DFT results

crystal; space group; measured; method; cell volume per atom [Å3/atom]
C16H17N3O4; #2; -; r²SCAN+rVV10; 9.0
Ti2PdCu; I4/mmm; -; DFT (r2SCAN); 14.8
CaFe2AmO6; #4; -; r²SCAN+U; 11.6
C6H8Cl2CuN2; C2/m; volume 10.72 Å³/atom (93 K, diffraction); r²SCAN+rVV10; 10.2
Ti2Nb2VB6; Cmmm; -; DFT (r2SCAN); 10.1
NiGaAm3S7; #173; -; DFT (r2SCAN); 21.4
LaAuSn; #194; -; DFT (r2SCAN); 26.9
CaPdAu4; #216; -; DFT (r2SCAN); 19.3